{"compound": "manganese palladium silver oxide (Mn₂PdAg₃O₆)", "space_group": "C2/m, No. 12", "method": "PBE+U", "magnetic moment per atom [μ_B/atom]": 0.00}
{"compound": "L10 NiFe", "system": "+2% uniaxial strain along [001]", "experiment": "unstrained Fe0.5Ni0.5 (alloy, Fm-3m): saturation moment per atom 1.69 μB (experimental value quoted from Swartzendruber et al.)", "method": "LDA", "magnetic moment per atom [μ_B/atom]": 1.43}
{"compound": "EuCd2Sb2", "space_group": "P-3m1", "system": "at 6 GPa", "experiment": "EuCd2Sb2 (trigonal, P-3m1) at ambient pressure: saturation moment per atom 1.4 μB (single crystal, in a saturating field, 2 K, isothermal magnetisation)", "method": "r²SCAN", "magnetic moment per atom [μ_B/atom]": 1.40}
{"compound": "VSeTe", "system": "two-dimensional crystal", "method": "GGA-PBE", "magnetic moment per atom [μ_B/atom]": 0.33}
{"compound": "sodium lithium iron fluoride (NaLiFe₂F₆)", "space_group": "Amm2, No. 38", "system": "+0.5% uniaxial strain along [100]", "method": "PBEsol+U", "magnetic moment per atom [μ_B/atom]": 0.80}
{"compound": "ScVO2Se2", "space_group": "P-6m2", "method": "LDA", "remark": "doubtful", "magnetic moment per atom [μ_B/atom]": 0.00}
{"compound": "barium manganese antimonide (BaMnSb₂)", "space_group": "I4/mmm, No. 139", "system": "+2.4% biaxial strain in the (100) plane, other dimensions held", "method": "GGA-PBEsol", "magnetic moment per atom [μ_B/atom]": 0.00}
{"compound": "DyNiSb", "space_group": "F-43m", "method": "PBE+U", "magnetic moment per atom [μ_B/atom]": 1.65}
{"compound": "strontium gold chromium oxide (Sr₂AuCrO₄)", "space_group": "P4/mmm, No. 123", "method": "GGA-PBE", "remark": "not the ground state", "magnetic moment per atom [μ_B/atom]": 0.49}
{"compound": "ordered FeSe₀.₅Te₀.₅", "space_group": "P6̄m2, No. 187", "method": "rSCAN", "magnetic moment per atom [μ_B/atom]": 1.17}
{"compound": "FeVO4", "space_group": "Cmcm", "system": "+1.5% shear strain between [001] and [010]", "method": "RPBE", "remark": "not the ground state", "magnetic moment per atom [μ_B/atom]": 0.83}
{"compound": "MnCo3PbGa3", "space_group": "R3", "system": "-1% biaxial strain in the (0001) plane", "method": "PW91", "magnetic moment per atom [μ_B/atom]": 0.63}
{"compound": "MoVP₂I₂", "space_group": "P6̄m2, No. 187", "method": "LAK", "magnetic moment per atom [μ_B/atom]": 0.50}
{"compound": "intermetallic Fe₃Co₄PtPd₄", "space_group": "Pmm2, No. 25", "system": "-2.25% biaxial strain in the (010) plane, other dimensions held", "method": "r²SCAN", "magnetic moment per atom [μ_B/atom]": 1.52}
{"compound": "lanthanum scandium titanium oxide (La₂ScTiO₆)", "space_group": "P4/mmm, No. 123", "system": "at 8 GPa", "method": "GGA-PBE", "remark": "doubtful", "magnetic moment per atom [μ_B/atom]": 0.03}
{"compound": "manganese iron platinum germanide (Mn₂Fe₂Pt₁₁Ge₅)", "space_group": "R3̄m, No. 166", "method": "GGA-PBE", "magnetic moment per atom [μ_B/atom]": 0.75}